## A15 Ta3Au [Pm-3n]
DFT (PBEsol) results
mean atomic volume: 17.3 Å^3/atom
experiment: volume 17.78 Å³/atom (diffraction)

## LaLuO3 [P-6m2]
PET-OMat-S (machine-learned potential) results
mean atomic volume: 20.0 Å^3/atom

## cubic ZrC, uniaxial strain ε = +1.5% along [110]
DFT (PBE) results
mean atomic volume: 13.3 Å^3/atom
experiment: unstrained ZrC (Fm-3m): volume 12.98 Å³/atom (298 K, diffraction)

## SrPbTe2 [P4/mmm, no. 123]
PET-OMAD-S (machine-learned potential) results
mean atomic volume: 34.9 Å^3/atom

## tetragonal TiH2
r2SCAN meta-GGA results
mean atomic volume: 7.1 Å^3/atom
experiment: volume 7.25 Å³/atom (diffraction)

## ScAl2N3 [I-4m2, no. 119]
DFT (PBEsol) results
mean atomic volume: 11.7 Å^3/atom

## CaMg2Bi2 [P-3m1, no. 164]
DFT-LDA results
mean atomic volume: 28.7 Å^3/atom
experiment: volume 29.57 Å³/atom (173 K, diffraction)

## beta-CsCl
PET-OMAD-S (machine-learned potential) results
mean atomic volume: 40.9 Å^3/atom
experiment: volume 43.24 Å³/atom (diffraction)